Simulation summary

monoclinic Ta$_3$Gd$_{12}$AsO$_{28}$ in C2/m, monoclinic by DFT (r2SCAN) => volume 13.4 Å³/atom
tetragonal Al$_4$FeMn$_3$ in I4/mmm, tetragonal by DFT (r2SCAN) => largest atomic moment 3.17 μB, magnetisation 0.00 T, size of the spin polarisation at Fermi level 0.00 %, lead of parallel spins over the best other order -43 meV per magnetic atom
LaNi4B in P6/mmm, (10-11) surface, no spin by r²SCAN+rVV10 => surface energy 2.04 J/m2
hexagonal TiZr$_2$N in P6$_3$/mmc, hexagonal by DFT (r2SCAN) => formation energy -0.92 eV/atom
triclinic W$_2$La$_2$O$_9$ in P$\bar{1}$, triclinic by DFT (r2SCAN) => density 7.47 g/cm³, energy above competing phases -24 meV/atom, cohesive energy 6.83 eV/atom
AgAu4Sn in C2/m, (13-1) surface, slab: large by the study of adsorption in BEEF-vdW (on RPBE's structures) => spread of the adsorption energy of COOH over BEEF-vdW's ensemble 0.18 eV, spread of the adsorption energy of HCOO over BEEF-vdW's ensemble 0.39 eV, spread of the adsorption energy of COOH less that of HCOO over BEEF-vdW's ensemble 0.34 eV
monoclinic ZnMg$_4$O$_5$ in C2/m, monoclinic by DD-RSH-CAM with spin-orbit coupling => theoretical excess of the least direct gap over the band gap by DD-RSH-CAM 0.21 eV
double perovskite tricalcium tellurate, gap: HSE06, wavelength: 589, thickness: 500 by r²SCAN with independent particles and HSE06's gap, where absorption reaches 1 per μm (remark: by direct transitions alone, 0.51 eV above the indirect gap) => photon energy at which absorption reaches 1 per μm 5.96 eV
Li2IrGa in F-43m by DFT (r2SCAN) => bulk modulus 105 GPa
monoclinic Ti$_4$HfPb$_5$O$_{15}$ in Cm, monoclinic by r²SCAN+U => volume 13.2 Å³/atom
monoclinic CdCu$_2$GeTeS$_3$ in Cm, monoclinic by hybrid DFT (HSE06) => theoretical band gap 1.24 eV
orthorhombic BaTe$_2$O$_6$ in Cmcm, orthorhombic by DFT (r2SCAN) => depth of the self-trapped electron's level 1.75 eV, electron self-trapping energy 0.53 eV, self-trapping energy of an electron on a metal or metalloid 0.53 eV
monoclinic WZn$_7$Cd$_{24}$O$_{32}$ in Cm, monoclinic by DFT (r2SCAN) => formation energy -1.28 eV/atom
double perovskite ReBa$_2$LiO$_6$ by DFT (r2SCAN) => shear modulus 49 GPa, Young's modulus 125 GPa
monoclinic HgAg$_2$GeTe$_2$Se$_2$(100) surface in C2, monoclinic by r²SCAN+rVV10 => semilocal electron affinity 4.61 eV, semilocal ionisation energy 4.87 eV
CsAs3O8 in C2/c by r²SCAN+rVV10 => formation energy -1.51 eV/atom
trigonal MgSb$_4$Te$_7$ in P$\bar{3}$m1, trigonal by optB86b-vdW => formation energy -0.24 eV/atom
tetragonal NiIr$_2$Si in I4/mcm, tetragonal by DFT (r2SCAN) => volume 13.0 Å³/atom
tetragonal Cr$_2$ThSi$_2$C in P4/mmm, tetragonal by DFT (LDA) => theoretical band gap 0.00 eV
tetragonal Cu$_4$TlSe$_3$(103) surface in P4/mmm, tetragonal by DFT (r2SCAN) (remark: perhaps lowered by a distortion) => surface energy 0.23 J/m2
rhombohedral PtNi$_2$Si$_4$(10$\bar{1}$7) surface in R$\bar{3}$m, rhombohedral, no spin by DFT (r2SCAN) => work function 4.81 eV
roterbärite (PdCuBiSe$_3$) by DFT (r2SCAN) => volume 23.1 Å³/atom [experiment: volume = 22.66 Å³/atom (diffraction)]
orthorhombic YLuO$_3$ in Pnma, orthorhombic by G0W0@r²SCAN => theoretical excess of the least direct gap over the band gap by G0W0, before the exciton 0.00 eV
orthorhombic HgMg$_3$O$_4$ in Pmn2$_1$, orthorhombic, neutral O vacancy by DFT (r2SCAN) => change of the net moment by a vacancy 0.00 μB